DFT results

r2SCAN+rVV10 gives K2SnSe3 [P-1] a C11 of 33.9 GPa, a C12 of 7.6 GPa, a C13 of 7.8 GPa, a C22 of 33.6 GPa, a C23 of 15.9 GPa and a C33 of 28.4 GPa.
r2SCAN predicts that Rh₂MnIn [P4/mmm, tetragonal] has a saturation magnetization of 0.89 T and a spin polarization of the density of states at the Fermi level of 12 %.
r2SCAN predicts that Ti2WB6 [P6/mmm] has an ε_2^inter(3 eV) of 12 and an ε_2^inter(5 eV) of 8.7.
r2SCAN gives MnPd₉Cu₂ [P4/mmm, tetragonal] a mean Bader charge on manganese atoms of 0.98 e, a mean Bader charge on palladium atoms of -0.18 e and a mean Bader charge on copper atoms of 0.31 e.
r2SCAN predicts that SrSc₂Pd₃ [P4/mmm, tetragonal] has an occupation n_3d per Sc atom of 1.7, a band center ε_3d − E_F of occupied Sc states of -2.44 eV, an occupation n_4d per Pd atom of 9.4 and a band center ε_4d − E_F of occupied Pd states of -3.37 eV.
r2SCAN+rVV10 predicts that Ba2MnSe4 [Pnma] has a zz component of the Mn electric-field-gradient tensor in its principal axis system of -2.11 ×10²¹ V/m², an electric field gradient asymmetry η at the manganese nucleus of 0.06, a Mn NQCC (absolute value) of 16.9 MHz and a highest Mn NQR frequency of 5.05 MHz.
r2SCAN gives Zr₃PdO [Cmcm, orthorhombic] an average Bader volume per Zr atom of 16.2 Å³, an average Bader volume per Pd atom of 25.8 Å³ and an average Bader volume per O atom of 10.7 Å³.
r2SCAN+U predicts that InGaCrF₆ [C2, monoclinic] has a C46 of -3.0 GPa.
r2SCAN shifted to the HSE06 gap gives Na₃TlF₆ [R-3, rhombohedral] a refractive index for 589 nm light polarised normal to the c axis of 1.43 and a real part of the refractive index for E ∥ c at 589 nm of 1.47.
r2SCAN predicts that Ba3Al2ThO8 [P-3m1] has a distance between the nearest aluminum and oxygen atoms of 1.71 Å, a distance between the nearest thorium and oxygen atoms of 2.30 Å and a distance between the nearest barium and oxygen atoms of 2.34 Å.
r2SCAN predicts that Pd₈Bi₄S [Pmm2, orthorhombic] has an average Bader volume per Pd atom of 17.9 Å³, an average Bader volume per Bi atom of 21.7 Å³ and an average Bader volume per S atom of 16.8 Å³.
r2SCAN+rVV10 predicts that RbLiTeCl₆ [P312, trigonal] has an electron effective mass m* of 2.20 m0.
r2SCAN+rVV10 gives C₄HCl₂NO₂ [P2₁/c, monoclinic] a theoretical lowest direct bandgap of 2.39 eV.
r2SCAN predicts that La₃Au₄Zn₇ [C2/m, monoclinic] has an occupation n_3d per Zn atom of 10 and a band center ε_3d − E_F of occupied Zn states of -7.47 eV.
r2SCAN predicts that CrZnAl₂ [I4/mmm, tetragonal] has an Al–Al nearest-neighbor distance of 2.70 Å and a distance between the nearest chromium and zinc atoms of 2.70 Å.
r2SCAN gives FeAl2Se4 [I-4] a highest spin moment in any atom-centred sphere of 3.37 μB.
r2SCAN predicts that Li16Ta2ON8 [R-3] has a C11 of 177 GPa, a C12 of 36.4 GPa, a C13 of 55.4 GPa, a C33 of 141 GPa, a C44 of 86.7 GPa and a C14 of -0.1 GPa.
r2SCAN predicts that ZnAl [R-3m] has an occupation n_3d per Zn atom of 10, a band center ε_3d − E_F of occupied Zn states of -7.94 eV, an occupation n_3p per Al atom of 2.4 and a band center ε_3p − E_F of occupied Al states of -4.61 eV.
r2SCAN gives KBiP₂S₆ [P2₁, monoclinic] a first-order pressure coefficient of the electronic gap of -9.2 meV/GPa, a theoretical bandgap volume deformation potential α_V of 0.14 eV, a theoretical logarithmic volume derivative of the minimum direct bandgap of -0.04 eV and a bulk modulus B of 15.2 GPa.
r2SCAN+rVV10 shifted to the HSE06 gap predicts that UBrClF [R3m, rhombohedral] has a static refractive index n(0) of 1.89, an electronic contribution to the dielectric constant of 3.58, an index of refraction at 589 nm of 1.96, a static electronic birefringence of 0.062, a birefringence value (Δn) at λ = 589 nm of 0.098 and an optical absorption edge at 1 μm⁻¹ (direct transitions only) of 2.81 eV.
r2SCAN shifted to the HSE06 gap+SOC predicts that CdTe [R-3m] has a static refractive index n(0) of 2.61, an electronic contribution to the dielectric constant of 6.80, an index of refraction at 589 nm of 3.07, a static electronic birefringence of 0.061, a birefringence value (Δn) at λ = 589 nm of 0.237 and an optical absorption edge at 1 μm⁻¹ (direct transitions only) of 2.05 eV. Experiment gives CdTe (F-43m) a refractive index of 2.6 (at 10000 nm) and an electronic permittivity of 7.3.
HSE06 predicts that U₃O₈ [Ama2, orthorhombic] has a theoretical bandgap energy of 2.86 eV. In experiments on U3O8 (Amm2), the band gap is 1.89 eV (film, UV-vis spectroscopy).
r2SCAN gives BaCu₆Sn₂ [P4/mmm, tetragonal] a mean Bader charge on barium atoms of 1.21 e, a mean Bader charge on copper atoms of -0.09 e and a mean Bader charge on tin atoms of -0.35 e.
r2SCAN gives Hf₅Rh₄Pd [P4/mmm, tetragonal] a volume per atom of 17.4 A^3/atom.